DFT results

* B2 CoFe: AM05 magnetic moment 2.27 μB/atom [observed: saturation moment per atom = 2.42 μB (magnetization)]